## Tl₄Ca₃O₉ (#12)
HSE06 results
total magnetic moment per atom: 0.00 Bohr magnetons per atom

## ThMgAl (#139)
r2SCAN results
total magnetic moment per atom: 0.11 Bohr magnetons per atom

## Co2FeAl (Fm-3m)
PBE results
ΔH_f: -0.36 eV atom⁻¹
observed: Co2FeAl (alloy, Pm-3m): formation enthalpy = -90 kJ/mol, or -0.2332 eV/atom (298 K, high-temperature direct synthesis calorimetry)

## LiHoS₂ (#166)
PBE results
ΔH_f: -1.87 eV atom⁻¹

## Li3Mn4Co5Ge4 (P-43m)
PBE results
crystallographic density D_x: 7.23 g/cm3
energy relative to the most stable decomposition products: 64 meV/atom
E_coh per atom: 3.96 eV atom⁻¹
DOS(E_F): 0.58 per eV per atom

## NaAu(IO₃)₄ (#1)
r2SCAN results
ΔH_f: -0.43 eV atom⁻¹

## ordered Mg₀.₆Cd₀.₄O (#12)
r²SCANh results
ΔH_f: -2.20 eV atom⁻¹

## CsCu₂NbSe₄ (#40)
r²SCAN+rVV10 results
ΔH_f: -0.89 eV atom⁻¹

## ordered Cs₀.₇₅Rb₀.₂₅Si (#9), spin-unpolarized
r2SCAN results
crystallographic density D_x: 3.19 g/cm3
E_coh per atom: 2.83 eV atom⁻¹

## Sr2GaAsO6 (R-3)
r2SCAN results
total magnetic moment per atom: 0.00 Bohr magnetons per atom

## AgBiS₂ (#166)
r²SCAN+rVV10 results
crystallographic density D_x: 7.23 g/cm3
energy relative to the most stable decomposition products: -3 meV/atom
E_coh per atom: 3.30 eV atom⁻¹
observed: AgBiS2 (matildite, P-3m1): density = 6.9 g/cm³ (specific gravity of mineral)

## Y₄ScNi₂Bi (#140)
PBE results
total magnetic moment per atom: 0.00 Bohr magnetons per atom

## TlTaS3 (Pnma)
r2SCAN results
shear modulus: 17 GPa
Young's modulus of elasticity: 44 GPa

## MnPdF6 (P312)
r²SCAN+U results
crystallographic density D_x: 4.64 g/cm3

## Y4MnFe3O12 (P21/c)
r2SCAN results
ΔH_f: -2.86 eV atom⁻¹

## Sc₄ZnGa (#97)
r2SCAN results
crystallographic density D_x: 4.03 g/cm3
energy relative to the most stable decomposition products: 75 meV/atom
E_coh per atom: 3.74 eV atom⁻¹
DOS(E_F): 0.86 per eV per atom